Calculated properties

Zr₂Hf₂C [P3̄m1]
functional: LDA
density of states N(E) averaged over approximately E_F ± 0.2 eV: 0.639 states/eV per atom

2H-tungsten diselenide [P6₃/mmc]
functional: PBEsol on HSE06 bands + spin-orbit coupling
electron mobility (⊥ c, 300 K): 202.9 cm2/V·s
directionally averaged hole mobility at room temperature: 447.1 cm2/V·s
μ_h in the basal plane at room temperature: 507.2 cm2/V·s
μ_h along c at room temperature: 327.1 cm2/V·s
observed: electron mobility = 100 cm²/(V s) (2H, in the basal plane, Hall mobility, n-type), hole mobility = 200 cm²/(V s) (single crystal, 1e+17 carriers per cm³, p-type, as-grown), hole mobility = 178 cm²/(V s) (4.3e+16 carriers per cm³, in the basal plane, 295 K, Hall mobility, van der Pauw Hall effect), hole mobility = 80 cm²/(V s) (1e+16 carriers per cm³, 295 K, Hall mobility, Hall coefficient and conductivity)

Ga₃RuCa₂ [R3̄m]
functional: HSE06
density of states N(E) averaged over approximately E_F ± 0.4 eV: 0.446 states/eV per atom

Zn₃CdTe₄ [P4̄m2], (001) biaxial strain, ε = +0.8%
functional: HSE06
calculated smallest direct gap: 1.968 eV

AgCuSi [F-43m]
functional: PBEsol
density of states N(E) averaged over approximately E_F ± 0.2 eV: 0.374 states/eV per atom
average Fermi velocity: 10.89 10⁵ m/s
G_H: 30.26 GPa
Hill Young's modulus E_H: 83.56 GPa
c11: 150.4 GPa
c12: 99.90 GPa

ZrHfGe₂O₈ [Cm], external pressure of 10 GPa
functional: LDA
calculated smallest direct gap: 4.125 eV

BiSBr [P63mc], on the lattice of BiSeBr
functional: HSE06+D3(BJ)
calculated bandgap: 2.35 eV
observed: unstrained BiSBr (Pnma): optical gap = 1.96 eV (optical absorption)

titanium orthosilicate (TiSiO₄) [I4̄]
functional: MS-B86bl
remark: doubtful
harmonic average of the effective mass of holes over crystal directions: 1.677 m₀